PET-OMAD-S (machine-learned potential) predicts that ordered MgS₀.₅Te₀.₅ (P3m1) (biaxial ε_∥ = +2.4%, (112̄0) plane) has a mean atomic volume of 28.2 Å³ per atom.
PBEsol predicts that NiCoFe (I4mm) has a mean atomic volume of 10.6 Å³ per atom.
SevenNet-0 (machine-learned potential) gives CdIn4As4S (R3m) (+1% biaxial strain in the (10-10) plane) a mean atomic volume of 29.3 Å³ per atom.
PBE gives Sn₃P₄ (P6₃/m) a mean atomic volume of 30.2 Å³ per atom.
rev-vdW-DF2 gives W2Sn2S5Te3 (P3m1) a mean atomic volume of 22.7 Å³ per atom.
PET-OMat-S (machine-learned potential) gives ordered Ga₀.₇₅Al₀.₂₅Sb (P3m1) a mean atomic volume of 30.1 Å³ per atom.
WC gives body-centered cubic lanthanum metal a mean atomic volume of 35.4 Å³ per atom. As measured, La (Fm-3m) has a volume of 37.30 Å³/atom (diffraction).
SevenNet-0 (machine-learned potential) gives Co2Ni3Cu3 (P4mm) (+1% biaxial strain in the (110) plane) a mean atomic volume of 11.2 Å³ per atom.
PBEsol gives PbSn₂Si₅ (Cmm2) (biaxial ε_∥ = +1%, (001) plane) a mean atomic volume of 25.6 Å³ per atom.
optB88-vdW gives NaPdSi2 (Cmcm) a mean atomic volume of 18.6 Å³ per atom.
PET-OMAD-S (machine-learned potential) gives BCT-zinc monoxide (biaxial ε_∥ = -0.5%, (001) plane) a mean atomic volume of 12.3 Å³ per atom. Measurements on unstrained ZnO (P63mc) find a volume of 11.90 Å³/atom (293 K, diffraction).
PET-OMAD-S+D3(BJ) (machine-learned potential) gives ordered HgS₀.₅Se₀.₅ (P4̄m2) a mean atomic volume of 26.2 Å³ per atom.
PET-MAD-S 1.6 (machine-learned potential) predicts that NiPdGeSi (Pmn2₁) has a mean atomic volume of 14.1 Å³ per atom.
MACE-MPA-0 (machine-learned potential) predicts that MgLaLuS4 (I4mm) has a mean atomic volume of 22.3 Å³ per atom.
PET-OMAD-S (machine-learned potential) predicts that GeSi₅C₅Sn (R3) has a mean atomic volume of 12.6 Å³ per atom.
MACE-MPA-0 (machine-learned potential) gives Ca2FeSbO6 (P21/m) (+4.5% biaxial strain in the (100) plane) (remark: not the ground state) a mean atomic volume of 12.8 Å³ per atom.
LDA gives CuPt-ordered In₀.₅Ga₀.₅Sb (R3m) (biaxial ε_∥ = -1%, (0001) plane) a mean atomic volume of 30.3 Å³ per atom.
PET-OMat-S (machine-learned potential) gives silicon(IV) oxide (SiO₂) (P6₂22) (+0.5% uniaxial strain parallel to [0001]) a mean atomic volume of 14.0 Å³ per atom. Measurements on unstrained SiO2 (P6222) find a volume of 13.23 Å³/atom (diffraction).
PBE gives Fe3Cu5 (Pmm2) a mean atomic volume of 12.0 Å³ per atom.
PBEsol predicts that MoTa₅C₃N₃ (P3m1) (+1% uniaxial strain parallel to [112̄0]) has a mean atomic volume of 10.6 Å³ per atom.
MACE-MPA-0 (machine-learned potential) predicts that MoNbN₂ (P6̄m2) (P = 20 GPa) has a mean atomic volume of 10.0 Å³ per atom.
PBE predicts that AlTa (C2/m) has a mean atomic volume of 17.0 Å³ per atom.
PET-OMat-S (machine-learned potential) predicts that YAgO3 (P63cm) (at 16 GPa) has a mean atomic volume of 12.7 Å³ per atom.
PBE predicts that Al₂GaBiSb₄ (P4̄m2) has a mean atomic volume of 33.4 Å³ per atom.